Q: What does HSE06 give for CaGe2O5 (P-1)?
A: The longest center-to-vertex distance in the O coordination polyhedron is 1.952 Å.

Q: What does r2SCAN+D3(BJ) give for PdHBr$_6$ (C2/m)?
A: The ρ$_{calc}$ is 4.687 g cm⁻³, the average nearest-neighbour interatomic distance is 2.178 Å, the lattice parameter along the a axis is 6.511 Å, the b-axis length is 11.45 Å, the c is 6.318 Å and the conventional-cell β is 118.0 degrees.

Task: estimate the PET-OMat-S (machine-learned potential) result for Ca$_2$CoNi$_3$ intermetallic (C2/m).
Answer: ΔH$_f$ -0.1 eV/atom

Q: What does r2SCAN+SOC give for ordered Ta$_{0.5}$Nb$_{0.5}$ (P4/mmm)?
A: The mean density of states in a window of roughly ±0.4 eV centred on E$_F$ is 1.372 states/eV per atom and the total energy with respect to the Fd$\bar{3}$m-ordered phase is -0.069 meV atom⁻¹.

Q: What does vdW-DF2 give for the aluminum oxide AlO (Imm2) ((010)-plane biaxial strain: -2%)?
A: The atomic volume is 15 A^3/atom.

Q: What does GFN1-xTB (tight binding) give for the silver copper chloride Ag$_4$CuCl$_5$ (R3m) (biaxially strained by +2.4% in the (0001) plane, cell otherwise fixed)?
A: The theoretical smallest direct gap is 1.851 eV.

Q: What does PBEsol+DMFT give for Ti$_2$MoCu intermetallic (Fm$\bar{3}$m)?
A: The largest long-lived d-shell local moment in the paramagnetic state is 0.107 μ_B, the highest instantaneous on-site magnetic moment of the d electrons is 1.699 μ_B and the quasiparticle mass enhancement is 1.129.

Q: What does r2SCAN give for In2Ga2Te3S (Cmmm)?
A: The ρ$_{calc}$ is 5.548 g cm⁻³, the average nearest-neighbour interatomic distance is 2.729 Å, the lattice parameter along the a axis is 6.627 Å, the b-axis length is 12.00 Å and the c is 11.80 Å.

Q: What does HSE12s give for Li$_8$SF$_6$ (R$\bar{3}$)?
A: The theoretical smallest direct gap is 6.570 eV.

Task: estimate the GLLB-SC result for Rb2ZnSnTe4 (I-42m) (-1.5% uniaxial strain along [001]).
Answer: conduction-band effective mass 0.35 mₑ

Experiment gives unstrained CdS (F-43m) a volume of 24.81 Å³/atom (diffraction).
Task: estimate the PET-MAD-S 1.6 (machine-learned potential) result for rock-salt CdS (Fm$\bar{3}$m) ((111)-plane biaxial strain: +1.2%).
Answer: atomic volume 20 A^3/atom

Task: estimate the r2SCAN+rVV10 result for B$_2$PN (P$\bar{6}$m2) (Pmm2-ordered, unlike-pair fraction 0%).
Answer: total energy with respect to the Amm2-ordered phase 406.2 meV atom⁻¹

Q: What does r2SCAN+D3(BJ)-ATM give for CCl3F3Si (C2/m) (+0.8% uniaxial strain along [100]) (remark: doubtful)?
A: The hole effective mass (harmonic mean over directions) is 2.784 mₑ.

Q: What does PBEsol give for PdPbI6 (R-3m) (+0.75% biaxial strain in the (0001) plane)?
A: The atomic volume is 40 A^3/atom.

Task: estimate the r2SCAN result for Sc3Hf2N4 (R-3m) (-1% uniaxial strain along [0001]).
Answer: average transverse strain 0.153 %

Task: estimate the HSE06 result for the potassium cadmium titanium oxide K$_2$CdTiO$_4$ (I$\bar{4}$) (shear strain of +1.12% between the [001] and [110] directions) (remark: doubtful: it relaxed to a cell whose proportions differ from the given one's by over 8%).
Answer: theoretical smallest direct gap 4.822 eV, hole effective mass (harmonic mean over directions) 4.696 mₑ, strain energy per atom 0.186 meV atom⁻¹ and tangential stress 0.300 GPa